HSE06@PBE run on PbCl2-type SnCl2, +4.5% biaxial strain in (100), no Poisson relaxation finished: theoretical band gap Eg = 3.86 eV [experiment: unstrained SnCl2 (Pnma): band gap = 3.9 eV]
HSEsol run on GeO, isolated sheet finished: theoretical band gap Eg = 3.22 eV
r2SCAN meta-GGA run on SnMgGe2O4 (I4mm), P = 0.5 GPa finished: theoretical band gap Eg = 1.11 eV
DFT (PBEsol) run on PtAgCuAl (Pmmm), +1.6% uniaxial strain along [010], other dimensions held finished: theoretical band gap Eg = 0.00 eV
DFT (PBEsol) run on H2HgSnO4 (Pmc21), under biaxial strain of +1% in the (001) plane (remark: doubtful: the gap is so narrow that the bands may be crossed or inverted) finished: theoretical band gap Eg = 0.14 eV
DFT (PBEsol) run on GeSi2N4 (P21/m), +1.6% biaxial strain in the (001) plane, other dimensions held finished: theoretical band gap Eg = 2.99 eV
HSE06@PBE run on NbLiO3 (Pna21), under biaxial strain of +2.4% in the (001) plane finished: theoretical band gap Eg = 4.68 eV [experiment: unstrained NbLiO3 (R3c): band gap = 3.88 eV (UV absorption edge)]
DFT (PBE) run on TaGe (I-4m2), lattice parameters set to GaGe values finished: theoretical band gap Eg = 0.00 eV
DFT (PBE) run on TlAlPt4P3I3 (P3m1), uniaxial [0001] strain of -4.5%, laterally clamped finished: theoretical band gap Eg = 0.00 eV
rVV10 run on VLaS4 (P2/m) finished: theoretical band gap Eg = 0.00 eV
GW (G0W0@PBE) run on LiI (Fm-3m) finished: theoretical band gap Eg = 6.07 eV [experiment: optical gap = 5.94 eV (lowest exciton peak)]
r2SCAN meta-GGA run on Al3SbAs2 (P3m1) finished: theoretical band gap Eg = 1.07 eV
HSE06@PBE run on ordered GaSe0.625S0.375 (P3m1), under biaxial strain of -1% in the (0001) plane finished: theoretical band gap Eg = 2.11 eV
DFT (PBEsol) run on HfGeO4 (P-4m2), P = 5 GPa (remark: doubtful) finished: theoretical band gap Eg = 1.22 eV
HSE06@PBE run on Mg2Ge2N3Cl3 (R3) finished: theoretical band gap Eg = 2.95 eV
DFT (PBEsol) run on RuMoV2 (Fm-3m), P = 1.5 GPa finished: theoretical band gap Eg = 0.00 eV
B3LYP run on InScYN3 (P3m1) finished: theoretical band gap Eg = 2.70 eV
DFT (PBE) run on In4PAs2Sb (Amm2) finished: theoretical band gap Eg = 0.00 eV
r2SCAN0 run on SnPbLa2O6 (R-3), lattice parameters set to La2PbTiO6 values finished: theoretical band gap Eg = 3.67 eV
HSE06 hybrid DFT run on ordered W0.5Mo0.5S2 (P-6m2), under biaxial strain of +1% in the (0001) plane finished: theoretical band gap Eg = 1.30 eV [experiment: unstrained W0.5Mo0.5S2 (alloy, P63/mmc): band gap = 1.4 eV (photoluminescence at ambient conditions)]
PBE0@PBE run on rutile HfO2 finished: theoretical band gap Eg = 6.48 eV [experiment: HfO2 (P21/c): band gap = 5.9 eV]
HSE06 hybrid DFT run on PtHfS2Se2 (P2/m) finished: theoretical band gap Eg = 1.07 eV
DFT (PBE) run on NbZrHf2S8 (P-3m1) finished: theoretical band gap Eg = 0.00 eV
DFT (PBE) run on Sn2Mn (I4/mcm), [100] axis strained uniaxially by -0.5% finished: theoretical band gap Eg = 0.00 eV